Calculated properties

1. In4Ga2As3Sb3 in Amm2, at 6 GPa: revPBE N(E) within ~0.4 eV of E_F 0.307 states/eV per atom
2. ordered WS1.5Se0.5, free-standing 2D crystal, -2% biaxial strain in its plane: DFT-HSE06 calculated band gap E_g 2.38 eV
3. HfZrTi2O8 in Pmmm, -1% biaxial strain in the (001) plane: DFT-PBE longest O–X distance (X = first-shell neighbor) 2.103 Å, strain component in the direction normal to (001) 0.382 %
4. Fe3Co3Si2 in R3m, -3% biaxial strain in the (0001) plane: DFT-PBEsol lattice constant a 3.815 Å, unit-cell parameter c 19.70 Å, density 8.032 g/cc, mean distance to the closest neighbouring atom 2.343 Å, shortest Si nearest-neighbour distance 2.334 Å, longest Si–X distance (X = first-shell neighbor) 2.488 Å
5. ordered W0.75Mo0.25S2 in P-6m2, -2.25% biaxial strain in the (0001) plane, other dimensions held: GFN1-xTB (tight binding) ΔE vs. the undeformed cell 13.05 meV per atom, average in-plane stress (tensile positive) -5.681 GPa
6. cubic perovskite rubidium lead bromide: SCAN effective mass of electrons 0.21 m_e
7. rutile tin dioxide in P4_2/mnm, +0.5% biaxial strain in the (001) plane: DFT-PBEsol effective mass of electrons 0.16 m_e [measured: unstrained SnO2 (P42/mnm): electron mass 0.3 m_e (density-of-states)]
8. Cs4BiTaCl12 in R-3m: DFT-PBE density 3.358 g/cc, mean distance to the closest neighbouring atom 2.770 Å, lattice constant a 7.755 Å, mean distance d_avg of the 6 nearest atoms from the Ta site 2.375 Å
9. Pb2CdSeTe2 in P-3m1: DFT (LDA) calculated band gap E_g 0.15 eV
10. Ca2PbO4 in Pbam: DFT-PBEsol calculated band gap E_g 1.54 eV [measured: band gap 2.94 eV (orthorhombic, powder)]
11. KLi6BiO6 in R-3m: GLLB-SC calculated lowest direct band-gap energy E_dir 3.404 eV
12. NiFe in C2/m: WC N(E) within ~0.2 eV of E_F 0.876 states/eV per atom, average Fermi velocity 3.011 10⁵ m/s, spin polarization near E_F -60.59 %, maximum site-projected spin moment 2.629 μB [measured: Fe0.5Ni0.5 (alloy, Fm-3m): ordered moment 2.6 μB (for Fe, neutron diffraction and magnetometry)]